Simulation summary

With DFT-LDA, we obtain for a (100)-oriented surface of ordered Si₂.₅Ge₁.₅C [I-4m2] (t_film = 3.6 Å) an electron affinity (EA) of 4.6 eV.
With HSE06@PBE, we obtain for a two-dimensional (2D) nanosheet of ordered Hf₀.₅Zr₀.₅S₂ [C2/m] (2L) an electron affinity (EA) of 4.9 eV.
Calculations on a (110)-oriented surface of ordered Ga₀.₅Al₀.₅P [I-42d] (t_film = 5.8 Å) with DFT (PBEsol) yield an electron affinity (EA) of 5.2 eV.
Calculations on the (0001) surface of corundum-type In2O3 [R-3c] (9.7 Å film) with HSE06@PBE yield an electron affinity (EA) of 4.8 eV. In the lab, In2O3 (Ia-3) shows an electron affinity of 4.5 eV.
Calculations on a sheet of monoclinic InSe [C2/m] (3 layers) with HSE06@PBE yield an electron affinity (EA) of 3.9 eV. In the lab, InSe (layered, R3m) shows an electron affinity of 4.45 eV (few layers).
Calculations on a (111)-oriented surface of fluorite cadmium difluoride (t_film = 15.9 Å) with DFT (PBEsol) yield an electron affinity (EA) of 5.4 eV. In experiments on CdF2 (fluorite, Fm-3m), the electron affinity is 4 eV (single crystal, photoemission yield).
Calculations on a (100)-oriented surface of ordered Hf₀.₅Ti₀.₅O₂ [Pmn2₁] (t_film = 5.9 Å) with DFT (PBE) yield an electron affinity (EA) of 3.4 eV.
With HSEsol, we obtain for a (11-20)-oriented surface of ordered In₀.₂Ga₀.₈As₀.₈Sb₀.₂ [R3m] (t_film = 6.2 Å) an electron affinity (EA) of 4.6 eV.